TiMnRhPb (F4̄3m, No. 216) / HSE06 (remark: doubtful) / calculated Eg^dir 1.116 eV
KSiO₂H (Cmcm, No. 63), at the lattice parameters of KCO₂H / HSE06 / calculated Eg^dir 3.055 eV
α-arsenic(III) telluride (C2/m, No. 12), +1% equibiaxial strain in (001) / SCAN+rVV10 / calculated Eg^dir 0.547 eV [experiment: unstrained As2Te3 (alpha, monoclinic, C2/m): band gap 0.46 eV]
1T-HfSe2 (P-3m1), -0.5% uniaxial strain along [0001] / LDA / calculated Eg^dir 1.405 eV [experiment: unstrained HfSe2 (1T, P-3m1): smallest direct gap 2.02 eV (reflectivity)]
aluminium niobate (F4̄3m, No. 216) / SOGGA / calculated Eg^dir 5.171 eV
germanium(II) sulfide (Pmn2₁, No. 31) / r2SCANh / calculated Eg^dir 1.282 eV [experiment: GeS (Pnma): smallest direct gap 1.7 eV (single crystal, 20 K, photoreflectance)]
MgSiN2 (R3m), on the lattice of MgGeN2 / MGGAC / calculated Eg^dir 2.046 eV [experiment: MgSiN2 (Pna21): smallest direct gap 6.35 eV (film, optical transmittance)]
In₂GaP₃ (I4̄m2, No. 119), -0.75% equibiaxial strain in (001) / DD-r2SCANH / calculated Eg^dir 1.664 eV
PbHgSSe (P3m1) / r²SCAN / calculated Eg^dir 1.235 eV
Mg₃BeSe₂Te₂ (R3m, No. 160) / PBEsol+U+SOC / calculated Eg^dir 1.293 eV
magnesium metasilicate post-perovskite (Cmcm, No. 63), +2% strain along [010], no Poisson relaxation / RS-DDH / calculated Eg^dir 8.029 eV [experiment: unstrained MgSiO3 (enstatite, Pbca): band gap 8.8 eV (300 K, normal-incidence specular reflectance)]
Ba2CaMgC4O12 (Pm) / HSE06 / calculated Eg^dir 6.671 eV
AlBNP (Pmc2₁, No. 26), +1% equibiaxial strain in (001) / r2SCAN+rVV10 / calculated Eg^dir 1.302 eV
ordered Mg₀.₅Cd₀.₅Te (Pmc2₁, No. 26) / HSE06 / calculated Eg^dir 2.376 eV
Cu₂HgSiS₄ (I4̄2m, No. 121) / r²SCAN / calculated Eg^dir 0.698 eV
Ag₃VTe₄ (P4̄3m, No. 215) / HISS / calculated Eg^dir 1.557 eV
Rb2LiIrI6 (P-3m1), at 4 GPa / RS-DDH / calculated Eg^dir 2.783 eV
Sc₂InAl₂N₅ (C2/m, No. 12) / HSE06 / calculated Eg^dir 3.239 eV / hole eff. mass (directional harmonic avg.) 0.582 m_0
Sr6SnO8 (Fm-3m) / TASK / calculated Eg^dir 4.664 eV
BiAlPAs (Cc, No. 9) / LDA (remark: doubtful: the gap is so narrow that the bands may be crossed or inverted) / calculated Eg^dir 0.687 eV
K₂Ba₂BiSb (P4̄m2, No. 115), -2.25% equibiaxial strain in (100) / rev-vdW-DF2 / calculated Eg^dir 0.896 eV
lead(IV) oxide (I4₁/amd, No. 141), -1.5% equibiaxial strain in (100) / HSE06 / calculated Eg^dir 1.574 eV
aluminium oxide (R3m, No. 160), +3% equibiaxial strain in (0001) / WC / calculated Eg^dir 3.453 eV [experiment: unstrained Al2O3 (α, R-3c): band gap 8.8 eV (300 K)]
Mg₃MoP₄ (Pmn2₁, No. 31), -1% [100] uniaxial strain / HSE06 / calculated Eg^dir 1.433 eV / total energy per atom referenced to zero strain 0.313 meV/atom / σ (uniaxial, tension positive) -0.423 GPa
Pb5S3Te2 (C2/m) / HSE06 / calculated Eg^dir 1.044 eV
Lu₂O₂Te (P3̄m1, No. 164), +0.5% equibiaxial strain in (101̄0) / DD-RSH-CAM+SOC / calculated Eg^dir 1.081 eV
sodium zinc arsenate (I4̄, No. 82) / HSEsol / calculated Eg^dir 5.124 eV
Cs₂SrZnBi₂ (P4̄m2, No. 115) / HSE12 / calculated Eg^dir 0.816 eV / hole eff. mass (directional harmonic avg.) 0.513 m_0
Cs₂MgI₂Cl₂ (I4/mmm, No. 139), -2.25% strain along [100], no Poisson relaxation / r2SCAN+D3(BJ)-ATM / calculated Eg^dir 4.112 eV
CdSiPAs (I2₁2₁2₁, No. 24) / TASK / calculated Eg^dir 2.054 eV
wurtzite cadmium(II) selenide, -0.75% [112̄0] uniaxial strain / HSE06 / calculated Eg^dir 1.538 eV [experiment: unstrained CdSe (P63mc): band gap 1.74 eV (300 K)]
HfTi₂ZrO₈ (Imm2, No. 44) / DSH / calculated Eg^dir 4.992 eV